Hf2NOZr6 in No. 225, +0.5% uniaxial deformation along [110] by DFT (PBEsol) => density of states within about 0.2 eV of the Fermi level 0.768 states/eV per atom, energy relative to the unstrained cell 0.257 meV/atom, uniaxial stress, positive in tension 0.996 GPa
L12 FePd3 in No. 221, -2.4% uniaxial deformation along [110] by HISS (remark: doubtful: the cells may be in different spin or electronic states, so their differences needn't come from the stated change) => density of states within about 0.2 eV of the Fermi level 0.410 states/eV per atom, spin polarisation near the Fermi level -52.48 %, largest spin moment on one atom 3.640 μB, energy relative to the unstrained cell -58.55 meV/atom, uniaxial stress, positive in tension -4.245 GPa [experiment: FePd3 (Pm-3m): ordered moment = 3 μB (for Fe, a preliminary value, reduced to 0 K, by neutron diffraction, on an ordered as-cast sample)]
Ag4Au5Zn in No. 10, uniaxial [100] strain of +1%, laterally clamped by HSE06 hybrid DFT => density of states within about 0.2 eV of the Fermi level 0.250 states/eV per atom, energy relative to the unstrained cell 1.802 meV/atom, uniaxial stress, positive in tension 1.514 GPa
Co3Si5Ta in No. 44 by MS-PBEl => density of states within about 0.2 eV of the Fermi level 0.386 states/eV per atom